DFT results

## KInS2 (space group R-3m, rhombohedral)
HSE06+D3 results
volume: 22.8 Å³/atom
observed: KInS2 (C2/c): volume = 27.91 Å³/atom (diffraction)

## rock-salt strontium selenide (space group Fm-3m, cubic)
optB86b-vdW results
volume: 30.4 Å³/atom
observed: volume = 30.23 Å³/atom (diffraction)

## LuAl(BO3)2 (space group R-3, rhombohedral)
PBE0 results
volume: 9.5 Å³/atom

## BiSiTe3 (space group R-3, rhombohedral)
rev-vdW-DF2 results
volume: 33.3 Å³/atom

## Tl2CdSe2 (space group P-3m1)
r²SCAN+rVV10 results
volume: 28.1 Å³/atom

## VMnCo2 (space group Fm-3m)
r2SCAN meta-GGA results
volume: 11.9 Å³/atom

## NbOI2 (space group C2)
rev-vdW-DF2 results
volume: 27.1 Å³/atom

## Cs2PdCl4F (space group I4/mmm)
r2SCAN meta-GGA results
volume: 31.8 Å³/atom